Calculated properties

With PET-OMat-S (machine-learned potential), we obtain for cubic VCaO₃ a volume of 11 Å³/atom.
With MACE-MPA-0 (machine-learned potential), we obtain for Al₅Pt₂Nb (I4/mmm, tetragonal) a lowest optical phonon at the zone centre (negative if imaginary) of 56.23 cm⁻¹.
When SrZrO3 (Pnma) is measured, the volume is 13.79 Å³/atom (diffraction). With r2SCAN, we obtain for tetragonal SrZrO3 (I4/mcm) a volume of 14 Å³/atom.
In experiments on HfPbS3 (Pnma), the volume is 23.40 Å³/atom (diffraction). Calculations on HfPbS₃ (R3c, rhombohedral) with HSE06 yield a volume of 24 Å³/atom.
Calculations on PdCaCl₄ (I4/mcm, tetragonal) with MACE-MPA-0 (machine-learned potential) yield a bulk modulus of 37 GPa.
In the lab, unstrained Mo2B (I4/mcm) shows a volume of 12.15 Å³/atom (diffraction). Calculations on tetragonal dimolybdenum boride (I4/mcm, tetragonal) (uniaxial strain ε = -0.5% along [001]) with PET-OMAD-S (machine-learned potential) yield a volume of 12 Å³/atom.
With PET-OMat-S (machine-learned potential), we obtain for Sn₄Pt (P3₁21, trigonal) a bulk modulus of 60 GPa.
With HSE06, we obtain for Tl₃SO₃F₃ (R3, rhombohedral) a reflectance at 589 nm of 6.523 %, a refractive index at 589 nm of 1.686, an extinction coefficient at 589 nm of 0.000, a refractive index at 193 nm of 1.451 and an extinction coefficient at 193 nm of 0.696.